DFT results

iron diboride (FeB2) (R-3m, #166) by MACE-MPA-0 (machine-learned potential) -> volume 7.4 Å³ per atom [experiment: FeB2 (P6/mmm): volume 8.12 Å³/atom (diffraction)]
Ca3BiBrCl2 (P4/mmm, #123) by vdW-DF2 -> bulk modulus 31 GPa
KIF2 (P63/mmc, #194), under biaxial strain of -3% in the (10-10) plane by HSE06 -> volume 25.9 Å³ per atom
ordered In0.75Al0.25P0.5As0.5 (R3m, #160) by optB88-vdW -> theoretical band gap 0.39 eV
WC-type HfS (P-6m2), -2.4% biaxial strain in the (11-20) plane by HSE06 -> theoretical band gap 0.00 eV
Ta2V4C3N3 (P3m1, #156) by MACE-MPA-0 (machine-learned potential) -> elastic constant C44 71.97 GPa, Poisson's ratio (Hill average) 0.298, longitudinal speed of sound in a polycrystal 6.457 km/s, transverse speed of sound in a polycrystal 3.462 km/s, elastic Debye temperature 542.0 K
SrZnCuGe2 (I-4m2) by revTPSS -> energy of formation -0.41 eV per atom
NaAlSe2S (Cm) by r2SCAN -> volume 23.8 Å³ per atom